[PET-OMAD-S (machine-learned potential)] InS, two-dimensional structure, cell parameters taken from InSe (remark: without LO-TO splitting): highest-frequency Γ mode without LO–TO splitting = 263 cm⁻¹
[rev-vdW-DF2] WMoSe2Te2 (P-6m2), -2.4% biaxial strain in the (0001) plane (remark: without LO-TO splitting): highest-frequency Γ mode without LO–TO splitting = 338 cm⁻¹
[DFT-LDA] Te-I (remark: without LO-TO splitting): highest-frequency Γ mode without LO–TO splitting = 125 cm⁻¹ [experiment: highest zone-centre phonon 142 cm⁻¹ (Raman)]
[GGA-PBEsol] monoclinic Ti₄ZrHfN₆ (C2/m) (remark: without LO-TO splitting): highest-frequency Γ mode without LO–TO splitting = 584 cm⁻¹